Calculated properties

| compound | symmetry | expt. | functional | remark | result |
|---|---|---|---|---|---|
| SrAuBi | R3m | SrAuBi (P63/mmc): volume 28.80 Å³/atom (diffraction) | r²SCAN | - | cell volume per atom 31.0 Å³/atom |
| Cr-Al compound CrAl | Pm-3m | - | PBEsol | not the ground state | calculated band-gap energy 0.00 eV |
| beryllium sulfide BeS | P42/mnm | BeS (zincblende, F-43m): formation enthalpy -56 kcal/mol (298.15 K, solution calorimetry) | r²SCAN+D3(BJ) | doubtful: it includes the strain energy of another functional's geometry | E_f -1.22 eV atom⁻¹ |
| Ni-Au-In compound Ni5Au3In4 | P3m1 | - | PET-OMat-S (machine-learned potential) | - | lowest ω_opt(Γ) (< 0 if imaginary) 20.82 cm^-1 |